C2MgN2S2 (space group P21/c); r²SCAN; effective mass of electrons 1.18 m_0
Pb3SnS4 (space group R-3m), at 6 GPa; PBEsol (remark: without LO-TO splitting); highest optical phonon frequency at Γ 257 1/cm
InScO3 (space group R32); PBEsol; directionally averaged long-wavelength refractive index 2.191; double refraction (n_e − n_o) -0.082
ordered CdS₀.₅Se₀.₅ (space group #8); Stillinger-Weber (force field); volume 26.2 Å³/atom
titanium copper germanide Ti₂CuGe (space group #123); HSE12s; lowest ω_opt(Γ) (< 0 if imaginary) 132.1 1/cm
Pb₃SnSe₂S₂ (space group #12); PBEsol; bulk elastic modulus 56 GPa
Mn-Fe-Ag-Al compound MnFeAgAl₃ (space group #139); PBEsol; E_form -0.23 eV atom⁻¹
francium molybdenum gold iodide Fr₂MoAuI₆ (space group #225); HSE06; theoretical E_gap 0.83 eV
BaSrAsSbO₆ (space group #8); HSE06; E_form -1.99 eV atom⁻¹
Zn₂GeTe₄ (space group #121), +1.5% axial strain along [100] at fixed cross-section; HSE06; lowest ω_opt(Γ) (< 0 if imaginary) 54.66 1/cm
wurtzite CdSe, (101̄0) plane strained biaxially by +2%; LDA; volume 28.0 Å³/atom [experiment: unstrained CdSe (P63mc): volume 28.05 Å³/atom (diffraction)]
Zr-Cd-In compound ZrCdIn₂ (space group #123); PBEsol (remark: without LO-TO splitting); highest optical phonon frequency at Γ 188 1/cm
ordered AuAlS₀.₅Se₁.₅ (space group #5); HSE06; volume 23.8 Å³/atom
YSeO₃F (space group #11); PET-MAD-S 1.6 (machine-learned potential); volume 16.7 Å³/atom
GeSe₂ (space group #166), lattice fixed to that of HfSe₂; rev-vdW-DF2; theoretical E_gap 0.00 eV [experiment: unstrained GeSe2 (P21/c): band gap 2.74 eV (at an unstated temperature)]
lanthanum yttrium scandium sulfide La₃YSc₄S₁₂ (space group #6); r²SCAN; mass density 3.950 g cm⁻³; ⟨d_NN⟩ 2.607 Å; lattice parameter a 6.538 Å; lattice constant b 9.609 Å; c-axis lattice parameter 7.162 Å; β angle of the conventional unit cell 90.32 deg
β-SeO2 (space group Pmc21); r2SCAN+D3(BJ) (remark: without LO-TO splitting); highest optical phonon frequency at Γ 933 1/cm
InTaO4 (space group Cmmm), -1% uniaxial strain along [100]; PBEsol; volume 12.3 Å³/atom [experiment: unstrained InTaO4 (P2/c): volume 11.98 Å³/atom (diffraction)]
actinium gallium fluoride AcGaF₆ (space group #166), at a pressure of 16 GPa; r2SCAN+SOC; volume 11.5 Å³/atom
AgAl₃As₂Te₂ (space group #115); r2SCAN+D3(BJ); theoretical minimum direct band gap 1.309 eV
calcium zirconium selenide Ca₆ZrSe₈ (space group #225), (111) plane strained biaxially by +2.4%; r²SCAN; theoretical minimum direct band gap 1.948 eV
Zn4InGaO7 (space group P63/mmc), -2.4% biaxial strain in the (0001) plane; r²SCAN; volume 11.4 Å³/atom
Fe-Pd-Rh compound FePd₂Rh (space group #119), at a pressure of 4 GPa; r²SCAN; theoretical E_gap 0.00 eV
LuCuOS (space group #129), at a pressure of 5 GPa; DD-RSH-CAM; theoretical E_gap 3.42 eV
ordered Mg₀.₂₅Hg₀.₂₅Zn₀.₅Te (space group #156); HSE03; theoretical E_gap 1.14 eV
titanium niobium gallium carbide TiNbGaC (space group #164); PET-OMat-S (machine-learned potential); elastic stiffness constant C44 112.1 GPa; Poisson's ratio (Voigt–Reuss–Hill average) 0.233; polycrystalline longitudinal sound velocity 6.684 km s⁻¹; v_t (polycrystal) 3.944 km s⁻¹; θ_D^el 536.2 K
Ba-La-Zn compound BaLaZn₄ (space group #191); HSE06; volume 26.3 Å³/atom
ordered Ba₂Si₀.₅Ge₀.₅O₄ (space group #31); r²SCAN (remark: without LO-TO splitting); highest optical phonon frequency at Γ 911 1/cm
ordered AlP₀.₅As₀.₂₅Sb₀.₂₅ (space group #38), (001) plane strained biaxially by -0.75%; M06-2X; theoretical minimum direct band gap 3.442 eV
Co-Ag-Sn compound CoAgSn₄ (space group #123); PBEsol; E_form -0.04 eV atom⁻¹
molybdenum carbide Mo₂C (space group #164); HSE03; theoretical E_gap 0.00 eV [experiment: Mo2C (phase not stated): band gap 0 eV (a metal, no gap)]
Ca2ZnO3 (space group P-3m1); PBEsol; lowest ω_opt(Γ) (< 0 if imaginary) 87.88 1/cm; average ε_∞ 4.322; directionally averaged long-wavelength refractive index 2.079